Simulation summary

A neutral Ba interstitial in Ba2MgZn3Ga4 [P-4m2] (30-atom cell) was studied in DFT-PBEsol, where its density of states N(E) averaged over approximately EF ± 0.4 eV equals 0.436 states/eV per atom.
MgIn2 [C2/c, monoclinic] was studied in vdW-DF3-opt1, where its density of states N(E) averaged over approximately EF ± 0.4 eV equals 0.404 states/eV per atom.
Within DFT-HSE06, Te substituting for S (6-fold site) in BaMg2S3 [Immm] (1 in 27) is found to have a ΔE_sub of 1.3 eV.
A neutral interstitial B atom in Pt2NiCu9 [Cmmm, orthorhombic] (24-atom supercell) was studied in optB86b-vdW, where its density of states N(E) averaged over approximately EF ± 0.4 eV equals 0.337 states/eV per atom.
CsTaSBr4 [C2, monoclinic] was studied in PET-MAD-S 1.6 (machine-learned potential), where its lowest zone-center optical phonon frequency (negative if imaginary) equals 41.95 cm⁻¹.
The (110) surface plane of Au8Zn2Sn [C2/m, monoclinic] (thickness t = 7.7 Å) was studied in mBEEF, where its computed bandgap equals 0.0 eV.
A neutral vacant Te site (site 7 of 8) in MgCd6HgTe8 [P1, triclinic] (32-atom supercell) was studied in optB86b-vdW, where its computed widest DOS gap near the Fermi level EF equals 0.780 eV and its computed energy gap between occupied and unoccupied states equals 0.780 eV.
The (001) surface of YPo [Fm-3m] (9.4 Å film) was studied in DFT-HSE06, where its density of states N(E) averaged over approximately EF ± 0.2 eV equals 0.442 states/eV per atom.
A Pb substitutional on Ag in AgCuGa4 [P4/mmm, tetragonal] (site fraction 1/4) was studied in TM (remark: doubtful: it includes the strain energy of another functional's geometry), where its ΔE_sub equals 0.7 eV.
Within r2SCAN+SOC, neutral antisite Ge on the Si sublattice (site 2 of 3) in ordered Sn0.375Ge0.4375Si0.1875 [Pm, monoclinic] (32-site supercell, all Δμ = 0 relative to the elemental phases) (remark: doubtful: it includes the strain energy of another functional's geometry) is found to have a formation enthalpy of -0.1 eV.
The (001) surface plane of B1 thorium monocarbide (thickness t = 13.2 Å) was studied in r2SCAN+SOC, where its density of states N(E) averaged over approximately EF ± 0.2 eV equals 0.336 states/eV per atom.
Within optPBE-vdW, Pt4Ag [R-3m, rhombohedral] is found to have a computed bandgap of 0.0 eV.
Within DFT-HSE06, the (101) surface of Co4Zn [I4/m] (8.9 Å film) (remark: doubtful: it includes the strain energy of another functional's geometry) is found to have an E_surf of 1.8 J m-2.
An As substitutional on Se in MgBeSe2 [I-42d, tetragonal] (site fraction 1/16) was studied in mBJ, where its M_tot per cell equals 1 Bohr magnetons and its max. atomic spin moment ms equals 0.365 Bohr magnetons.
Within DFT-r2SCAN, the (010) surface plane of K2HOCl [P2_1/m, monoclinic] (thickness t = 8.3 Å) is found to have an IP of 5.0 eV.
An In substitutional on Ge in SnGe4SiN8 [I-4, tetragonal] (site fraction 1/8) was studied in DFT-r2SCAN, where its M_tot per cell equals 1 Bohr magnetons and its max. atomic spin moment ms equals 0.408 Bohr magnetons.
Within DFT-HSE06, the (11-20) surface plane of BaNiGe2 [R-3m, rhombohedral] (thickness t = 4.1 Å) (remark: doubtful: it includes the strain energy of another functional's geometry) is found to have an E_surf of 0.7 J m-2.
The (001) surface plane of CsAlTe2 [C2/c, monoclinic] (thickness t = 11.9 Å) was studied in sX-LDA, where its electron affinity (EA) equals 2.8 eV.
Within DFT-PBEsol, ruthenium diboride [Pmmn, orthorhombic] is found to have a ΘD (elastic) of 766.2 K. Experiment gives it a Debye temperature of 720 K (orthorhombic layered, puckered boron honeycomb, calorimetric, low-temperature heat capacity).
Cd3Hg2Se2Te3 [Cm, monoclinic] was studied in PET-MAD-S 1.6 (machine-learned potential) (remark: without LO-TO splitting), where its ω_max(Γ) equals 175 cm⁻¹.
Li4CaSc3 [Cmmm, orthorhombic] was studied in DFT-r2SCAN, where its cell volume per atom equals 23 A^3/atom.
Within DFT-HSE06, a neutral vacant Ga site (site 2 of 2) in Ga3AlAs2Sb2 [C2, monoclinic] (32-atom supercell) is found to have a computed widest DOS gap near the Fermi level EF of 0.769 eV and a computed energy gap between occupied and unoccupied states of 0.000 eV.
The (110) surface of MoCo2Al [P4/mmm] (7.6 Å film) was studied in DFT-PBEsol, where its E_surf equals 2.9 J m-2.
A Cr substitutional on Fe in Mn2Fe2CoNi11 [Pmmm, orthorhombic] (site fraction 1/4) was studied in DFT-PBEsol, where its length of lattice vector a equals 3.487 angstrom, its unit-cell edge length b equals 6.972 angstrom, its lattice constant c equals 7.033 angstrom, its mean distance between the dopant and its 12 nearest neighbours equals 2.453 angstrom and its per-atom volume change ΔV/V0 equals -0.263 %.